Calculated properties

DFT-PBEsol run on Zr (No. 225) finished: mass density = 6.803 g/cm^3, average nearest-neighbor distance ⟨dNN⟩ = 3.158 Å, unit-cell parameter a = 4.466 Å, ⟨dNN⟩ (Zr site, 12-fold coordination) = 3.158 Å [experiment: Zr (hcp, P63/mmc): density 6506 kg/m³]
DFT-PBEsol run on rock-salt ScP (Fm-3m) finished: mass density = 3.485 g/cm^3, average nearest-neighbor distance ⟨dNN⟩ = 2.625 Å, unit-cell parameter a = 5.250 Å, ⟨dNN⟩ (P site, 6-fold coordination) = 2.625 Å [experiment: density 3.365 g/cm³ (NaCl type, powder, x-ray density), a = 5.312 Å (X-ray diffraction)]
DFT-PBEsol run on NiAs-type MgSe finished: mass density = 4.227 g/cm^3, average nearest-neighbor distance ⟨dNN⟩ = 2.728 Å, unit-cell parameter a = 3.829 Å, c = 6.390 Å, minimum pair distance r_min around Mg sites = 2.728 Å [experiment: MgSe (rock salt, Fm-3m): density 4.21 g/cm³]
DFT-PBEsol run on Ir2LaSi2 (No. 139) finished: mass density = 11.16 g/cm^3, average nearest-neighbor distance ⟨dNN⟩ = 2.564 Å, unit-cell parameter a = 4.104 Å, c = 10.24 Å, ⟨dNN⟩ (Ir site, 4-fold coordination) = 2.411 Å [experiment: a = 4.111, c = 10.3 Å (ThCr2Si2-type (low-temperature polymorph), 300 K, powder XRD)]
DFT-PBEsol run on NbTa (No. 221) finished: mass density = 12.91 g/cm^3, average nearest-neighbor distance ⟨dNN⟩ = 2.839 Å, unit-cell parameter a = 3.278 Å, ⟨dNN⟩ (Nb site, 8-fold coordination) = 2.839 Å
DFT-PBEsol run on Be3Te4Zn (No. 215) finished: mass density = 5.320 g/cm^3, average nearest-neighbor distance ⟨dNN⟩ = 2.466 Å, unit-cell parameter a = 5.730 Å, average distance d_avg from Zn to the 4 nearest atoms = 2.581 Å, average distance d_avg from Be to the 4 nearest atoms = 2.450 Å
DFT-PBEsol run on beta-cristobalite O2Si (No. 122) finished: mass density = 2.198 g/cm^3, average nearest-neighbor distance ⟨dNN⟩ = 1.631 Å, c = 7.360 Å, minimum pair distance r_min around Si sites = 1.631 Å [experiment: a = 5.07, c = 7.17 Å (β-cristobalite); O2Si (amorphous, fused quartz fiber): density 2.2 g/cm³]
DFT-PBEsol run on A15 SnV3 (No. 223) finished: mass density = 7.667 g/cm^3, average nearest-neighbor distance ⟨dNN⟩ = 2.522 Å, unit-cell parameter a = 4.900 Å, ⟨dNN⟩ (Sn site, 12-fold coordination) = 2.739 Å [experiment: a = 4.98 Å (diffraction)]
DFT-PBEsol run on As3Ga4Sb (No. 215) finished: mass density = 5.376 g/cm^3, average nearest-neighbor distance ⟨dNN⟩ = 2.490 Å, unit-cell parameter a = 5.781 Å, ⟨dNN⟩ (Sb site, 4-fold coordination) = 2.587 Å
DFT-PBEsol run on CHfN2Nb2 (No. 139) finished: mass density = 10.16 g/cm^3, average nearest-neighbor distance ⟨dNN⟩ = 2.213 Å, unit-cell parameter a = 3.153 Å, c = 13.30 Å, ⟨dNN⟩ (Nb site, 6-fold coordination) = 2.225 Å
DFT-PBEsol run on HfSiO (P4/nmm) finished: mass density = 9.696 g/cm^3, average nearest-neighbor distance ⟨dNN⟩ = 2.207 Å, unit-cell parameter a = 3.262 Å, c = 7.163 Å, ⟨dNN⟩ (O site, 5-fold coordination) = 2.336 Å
DFT-PBEsol run on rock-salt LaSb (No. 225), (001)-plane biaxial strain: -2% finished: mass density = 6.684 g/cm^3, average nearest-neighbor distance ⟨dNN⟩ = 3.162 Å, shortest bond length from La to its first coordination sphere = 3.162 Å, longest center-to-vertex distance in the La coordination polyhedron = 3.239 Å, ε⊥ (normal to the (001) plane) = 0.390 %
DFT-PBEsol run on TiZn3 (Fm-3m) (remark: doubtful) finished: mass density = 7.160 g/cm^3
DFT-PBEsol run on B3N4Sc (No. 215) finished: mass density = 3.585 g/cm^3, average nearest-neighbor distance ⟨dNN⟩ = 1.687 Å, unit-cell parameter a = 3.953 Å, ⟨dNN⟩ (Sc site, 4-fold coordination) = 1.920 Å
DFT-PBEsol run on CsLuS2 (No. 166) finished: mass density = 5.760 g/cm^3, average nearest-neighbor distance ⟨dNN⟩ = 2.873 Å, unit-cell parameter a = 3.956 Å, c = 23.74 Å, ⟨dNN⟩ (Cs site, 6-fold coordination) = 3.404 Å [experiment: a = 3.98, c = 23.91 Å]
DFT-PBEsol run on LiNa5S3 (No. 44) finished: mass density = 1.851 g/cm^3, average nearest-neighbor distance ⟨dNN⟩ = 2.689 Å, unit-cell parameter a = 4.541 Å, b-axis lattice constant = 13.48 Å, c = 6.390 Å, average distance d_avg from Li to the 4 nearest atoms = 2.682 Å
DFT-PBEsol run on BMoSiW (No. 156) finished: mass density = 10.34 g/cm^3, average nearest-neighbor distance ⟨dNN⟩ = 2.322 Å, unit-cell parameter a = 2.955 Å, c = 6.769 Å, ⟨dNN⟩ (B site, 6-fold coordination) = 2.245 Å
DFT-PBEsol run on TeZn, (110)-plane biaxial strain: -1.5% finished: mass density = 5.844 g/cm^3, average nearest-neighbor distance ⟨dNN⟩ = 2.605 Å, shortest bond length from Te to its first coordination sphere = 2.605 Å, longest center-to-vertex distance in the Te coordination polyhedron = 2.619 Å [experiment: unstrained TeZn (F-43m): density 5.72 g/cm³]
DFT-PBEsol run on hexagonal Li3P finished: mass density = 1.503 g/cm^3, longest center-to-vertex distance in the Li coordination polyhedron = 2.733 Å [experiment: density 1.43 g/cm³ (Na3As type, 298 K)]
DFT-PBEsol run on zinc-blende CdS (F-43m), +4.5% biaxial strain in the (001) plane finished: mass density = 4.765 g/cm^3, average nearest-neighbor distance ⟨dNN⟩ = 2.546 Å, shortest bond length from Cd to its first coordination sphere = 2.546 Å, longest center-to-vertex distance in the Cd coordination polyhedron = 2.546 Å, ε⊥ (normal to the (001) plane) = -7.072 % [experiment: unstrained CdS (cubic, F-43m): density 4.82 g/cm³]
DFT-PBEsol run on WC-type AsTa finished: mass density = 12.49 g/cm^3, average nearest-neighbor distance ⟨dNN⟩ = 2.603 Å, unit-cell parameter a = 3.371 Å, c = 3.456 Å, ⟨dNN⟩ (As site, 6-fold coordination) = 2.603 Å
DFT-PBEsol run on LiNa7S4 (No. 215) finished: mass density = 1.859 g/cm^3, average nearest-neighbor distance ⟨dNN⟩ = 2.752 Å, unit-cell parameter a = 6.419 Å, average distance d_avg from Li to the 4 nearest atoms = 2.695 Å, average distance d_avg from Na to the 4 nearest atoms = 2.793 Å
DFT-PBEsol run on NaCl-type ILi, (001)-plane biaxial strain: +1.5% finished: mass density = 4.233 g/cm^3, average nearest-neighbor distance ⟨dNN⟩ = 2.926 Å, shortest bond length from I to its first coordination sphere = 2.926 Å, longest center-to-vertex distance in the I coordination polyhedron = 2.995 Å, ε⊥ (normal to the (001) plane) = -0.866 % [experiment: unstrained ILi (Fm-3m): density 4.08 g/cm³ (298 K, Eu-activated)]
DFT-PBEsol run on FK (No. 225) finished: mass density = 2.578 g/cm^3, average nearest-neighbor distance ⟨dNN⟩ = 2.655 Å, unit-cell parameter a = 5.310 Å, ⟨dNN⟩ (K site, 6-fold coordination) = 2.655 Å [experiment: density 2.48 g/cm³ (carobbiite), a = 5.34 Å (298 K)]
DFT-PBEsol run on BInP2 (No. 160) finished: mass density = 4.361 g/cm^3, average nearest-neighbor distance ⟨dNN⟩ = 2.118 Å, unit-cell parameter a = 3.627 Å, c = 18.80 Å, ⟨dNN⟩ (In site, 4-fold coordination) = 2.451 Å
DFT-PBEsol run on NiAs-type BiNi finished: mass density = 11.78 g/cm^3, average nearest-neighbor distance ⟨dNN⟩ = 2.642 Å, unit-cell parameter a = 4.107 Å, c = 5.168 Å, ⟨dNN⟩ (Bi site, 6-fold coordination) = 2.700 Å [experiment: a = 4.07, c = 5.35 Å (NiAs type)]
DFT-PBEsol run on MgCNi3 (Pm-3m), +2% biaxial strain in the (001) plane finished: mass density = 6.394 g/cm^3, average nearest-neighbor distance ⟨dNN⟩ = 2.050 Å, shortest bond length from C to its first coordination sphere = 1.863 Å, longest center-to-vertex distance in the C coordination polyhedron = 1.924 Å, ε⊥ (normal to the (001) plane) = -1.211 %
DFT-PBEsol run on W finished: mass density = 19.43 g/cm^3, average nearest-neighbor distance ⟨dNN⟩ = 2.733 Å, unit-cell parameter a = 3.155 Å, ⟨dNN⟩ (W site, 8-fold coordination) = 2.733 Å [experiment: density 19.3 g/cm³ (bcc, wire), a = 3.16 Å (bcc, pyrolytic deposit)]
DFT-PBEsol run on GaHfNi2 (No. 225) finished: mass density = 11.28 g/cm^3, average nearest-neighbor distance ⟨dNN⟩ = 2.595 Å, unit-cell parameter a = 5.994 Å, ⟨dNN⟩ (Hf site, 8-fold coordination) = 2.595 Å [experiment: a = 6.045 Å (diffraction)]
DFT-r2SCAN run on Ba2NF (R-3m) finished: mass density = 5.582 g/cm^3, average nearest-neighbor distance ⟨dNN⟩ = 2.797 Å, unit-cell parameter a = 3.992 Å, c = 19.89 Å, ⟨dNN⟩ (F site, 6-fold coordination) = 2.932 Å
DFT-r2SCAN run on F2Hf (No. 139) finished: mass density = 9.887 g/cm^3, average nearest-neighbor distance ⟨dNN⟩ = 2.292 Å, unit-cell parameter a = 3.939 Å, c = 4.688 Å, ⟨dNN⟩ (F site, 6-fold coordination) = 2.309 Å
DFT-PBEsol run on H2KNa (No. 123) finished: mass density = 1.457 g/cm^3, average nearest-neighbor distance ⟨dNN⟩ = 2.630 Å, average distance d_avg from Na to the 6 nearest atoms = 2.634 Å, average distance d_avg from K to the 6 nearest atoms = 2.634 Å